Computed values

When CsGaSb4Si2Se12 [Cc, #9] is calculated with r2SCAN+rVV10, the net moment is 0.0 μB/atom.
We ran r2SCAN on Ti2PdHg [P4/nmm, #129] and found that its net moment is 0.0 μB/atom.
We ran HSE06 on NaTaTeO6 [P312, #149] and found that its net moment is 0.0 μB/atom.
We ran r2SCAN on Ca3MgCdO5 [Cm, #8] and found that its net moment is 0.0 μB/atom.
We ran r2SCAN+rVV10 on Mg(OH)F [P-3m1, #164] and found that its net moment is 0.0 μB/atom.
We ran r2SCAN+U on AuV2O6 [P-1, #2] and found that its net moment is 0.0 μB/atom.
In the lab, NiCr2O4 (I41/amd) shows a net moment of 0.0429 μB/atom. When tetragonal spinel NiCr2O4 is calculated with r2SCAN+U (remark: the magnetic order is undecided), the net moment is 0.1 μB/atom.
We ran r2SCAN+U+rVV10 on Mn3H13P7O17 [P1] (remark: the magnetic order is undecided) and found that its net moment is 0.0 μB/atom.
Measurements on FeB (FeB type, Pnma) find a saturation moment per atom of 0.56 μB (bulk magnetic measurements). We ran r2SCAN on FeB [I41/amd] and found that its net moment is 1.1 μB/atom.
We ran r2SCAN on Sc16Pt7Ge8 [P1, #1] and found that its net moment is 0.0 μB/atom.
We ran r2SCAN on Hf2MoAl3 [P6_3/mmc, #194] (remark: the magnetic order is undecided) and found that its net moment is 0.0 μB/atom.
When CaPd2Ga2 [P4/nmm, #129] is calculated with r2SCAN, the net moment is 0.0 μB/atom.
We ran r2SCAN+rVV10 on Cd2SCl2 [P-3m1, #164] and found that its net moment is 0.0 μB/atom.
We ran r2SCAN on Be4ZrN4 [Cmcm] and found that its net moment is 0.0 μB/atom.
We ran r2SCAN on SrPd5P3 [Cmcm, #63] and found that its net moment is 0.0 μB/atom.
We ran r2SCAN on PtCu2Be9 [P-4m2, #115] and found that its net moment is 0.0 μB/atom.
We ran r2SCAN on Cs3AuO [Pnma, #62] and found that its net moment is 0.0 μB/atom.
We ran PBEsol on Fe2WAl [Fm-3m, #225] and found that its net moment is 0.0 μB/atom.
When ScNi4Zn [F-43m, #216] is calculated with r2SCAN, the net moment is 0.0 μB/atom.
We ran HSE06 on NaMgMoO4(OH) [Pnma, #62] and found that its net moment is 0.0 μB/atom.
When RuTaO4 [P21212] is calculated with r2SCAN, the net moment is 0.0 μB/atom.
We ran HSE06 on Cd4Te3Se [I-42m, #121] and found that its net moment is 0.0 μB/atom.
When Sr2Zr3N5 [R-3m, #166] is calculated with r2SCAN, the net moment is 0.0 μB/atom.
When Si2H2S3 [Pnma, #62] is calculated with HSE06+D3, the net moment is 0.0 μB/atom.
When PbBi3Ge5O14(AsO4) [P1, #1] is calculated with r2SCANh, the net moment is 0.0 μB/atom.
When NbWTe4 [Pmn21] is calculated with r2SCAN+rVV10, the net moment is 0.0 μB/atom.
When Ti12Pt2Au4C9 [P-3m1, #164] is calculated with r2SCAN, the net moment is 0.0 μB/atom.
We ran r2SCAN+rVV10 on GaTe [R3m, #160] and found that its net moment is 0.0 μB/atom.
When Gd4Lu2Al9SiO23N [C2, #5] is calculated with r2SCAN (remark: the magnetic order is undecided), the net moment is 0.0 μB/atom.
When Sr21Zn41Si3P40 [P1] is calculated with LAK, the net moment is 0.0 μB/atom.
When Hf7O11N2 [P1, #1] is calculated with r2SCAN+rVV10, the net moment is 0.0 μB/atom.
We ran r2SCANh on MgHfN2 [I4_1/amd, #141] and found that its net moment is 0.0 μB/atom.